Computed values

Sr2AsBr (space group R-3m), on the lattice of Sr2AsCl by r2SCAN => calculated minimum direct band gap 1.770 eV
TaPt₆Ga (space group Amm2) by MACE-MPA-0 (machine-learned potential) => formation enthalpy -0.61 eV/atom
Al₅Sc₃ (space group Cmmm) by HSE06 => formation enthalpy -0.46 eV/atom
C6H4Br2O2Te (space group Pc) by r²SCAN+rVV10 => calculated bandgap energy 2.46 eV
NaCu₂LaP₂ (space group P3̄m1) by PET-OMAD-S (machine-learned potential) => bulk elastic modulus 51 GPa
GeCl₃ (space group R3̄), at 1 GPa by HSE06+D3 => volumetric strain -12.14 %
ordered SrRhGe₀.₅Si₀.₅ (space group P4mm), under biaxial strain of -2% in the (001) plane by r2SCAN => cell volume per atom 24.7 Å^3/atom
6H-SiC (space group P6₃mc), +5.4% shear deformation between [112̄0] and [11̄00] by GFN1-xTB (tight binding) => CBM effective mass 0.60 mₑ; vs experiment: unstrained SiC (6H, P63mc): electron mass 0.69 m_e
Ag₉Cu (space group P4/m), under biaxial strain of +1.5% in the (100) plane by N12 => average DOS within approximately ±0.2 eV of the Fermi level 0.273 states/eV per atom
C10H8ClP3 (space group P-1) by mBEEF => mh* (harmonic average over directions) 2.032 mₑ
Sc₂TaCo (space group Imm2) by r²SCAN+rVV10 => calculated bandgap energy 0.00 eV
Sr3MoS6 (space group C2/m) by vdW-DF3-opt2 (remark: doubtful: it includes the strain energy of another functional's geometry) => formation enthalpy -1.44 eV/atom
CaAuMg₃ (space group I4mm) by MACE-MPA-0 (machine-learned potential) => bulk elastic modulus 33 GPa
MnIrCoGe (space group F4̄3m) by TPSS => cell volume per atom 13.0 Å^3/atom
CePt (space group Cmcm) by PBEsol => cell volume per atom 22.4 Å^3/atom; vs experiment: volume 23.78 Å³/atom (diffraction)
RhHf (space group Pm3̄m) by SevenNet-l3i5 (machine-learned potential) => elastic modulus C11 169.2 GPa, elastic modulus C12 180.4 GPa, elastic modulus C44 38.46 GPa
scheelite SrWO4 (space group I41/a), -3% uniaxial strain along [110] by HSE06 => calculated minimum direct band gap 6.047 eV, E_strained − E_unstrained 4.909 meV per atom, uniaxial stress σ (positive in tension) -3.359 GPa
Mn₂FeCoO₄ (space group I4̄) by PBEsol (remark: not the ground state) => mass density 5.146 g/cm³, nearest-neighbor distance averaged over all atoms 1.952 angstrom, lattice parameter a 4.513 angstrom, cell parameter along the c axis 9.148 angstrom, mean distance d_avg of the 4 nearest atoms from the O site 1.963 angstrom
VAu (space group P2₁/m) by TM (remark: doubtful) => average DOS within approximately ±0.2 eV of the Fermi level 0.758 states/eV per atom, mean Fermi speed 3.260 10⁵ m/s
AlGaPbBr6 (space group R3), -0.5% uniaxial strain along [11-20] by HSE06+D3(BJ) => calculated minimum direct band gap 3.632 eV
Ti₄WMn₅ (space group P4/mmm) by PBEsol => magnetic moment 0.15 Bohr magnetons per atom
B19 WIr (space group Pmma), +1.2% [001] uniaxial strain by PBEsol => average DOS within approximately ±0.2 eV of the Fermi level 0.638 states/eV per atom, E_strained − E_unstrained 3.428 meV per atom, uniaxial stress σ (positive in tension) 6.183 GPa
CoPd₂ (space group Immm), under biaxial strain of +0.75% in the (001) plane by r2SCAN => magnetic moment 0.91 Bohr magnetons per atom
VPt₂ (space group I4₁/amd) by MACE-MPA-0 (machine-learned potential) => formation enthalpy -0.48 eV/atom; vs experiment: VPt2 (Immm): formation enthalpy -0.3856 eV/atom (direct synthesis calorimetry at 1473 K)
ZrNbW4Cr2N4 (space group I4mm), -2.4% uniaxial strain along [001] by r2SCAN => lattice parameter a 4.336 angstrom, cell parameter along the c axis 14.82 angstrom, mass density 12.87 g/cm³, nearest-neighbor distance averaged over all atoms 2.103 angstrom, shortest Cr nearest-neighbour distance 1.913 angstrom, maximum first-shell bond length around chromium 1.955 angstrom
Nb₂N (space group P4₂/mnm) by r2SCAN => formation enthalpy -0.94 eV/atom; vs experiment: Nb2N (phase not stated): formation enthalpy -59.9 kcal/mol, or -0.866 eV/atom (298 K)
CsLaZnF6 (space group P312) by PBEsol => elastic modulus C33 24.03 GPa, elastic modulus C44 9.20 GPa, ν (Hill average) 0.345, longitudinal sound speed in the polycrystalline material 3.065 km/s, polycrystalline transverse sound velocity 1.491 km/s, elastic-constant Debye temperature TD 180.3 K
MoSnSe4 (space group Imm2) by r²SCAN+rVV10 => formation enthalpy -0.27 eV/atom
CoNi₂Ge (space group P4/mmm) by r²SCAN+rVV10 (remark: doubtful) => G_VRH 84.85 GPa, E_Hill 223.0 GPa, elastic modulus C11 280.4 GPa, elastic modulus C12 156.3 GPa, elastic modulus C13 158.2 GPa, elastic modulus C33 293.7 GPa
BaSc₂HfO₆ (space group P4/mmm) by r2SCAN (remark: doubtful) => mh* (harmonic average over directions) 1.079 mₑ
Ta₃Cu₅ (space group P4/mmm), under biaxial strain of +2.4% in the (001) plane by optB88-vdW => average DOS within approximately ±0.2 eV of the Fermi level 0.953 states/eV per atom
Cr₃C₂ (space group Pnma) by HSE06 => cell volume per atom 8.4 Å^3/atom; vs experiment: volume 9.02 Å³/atom (diffraction)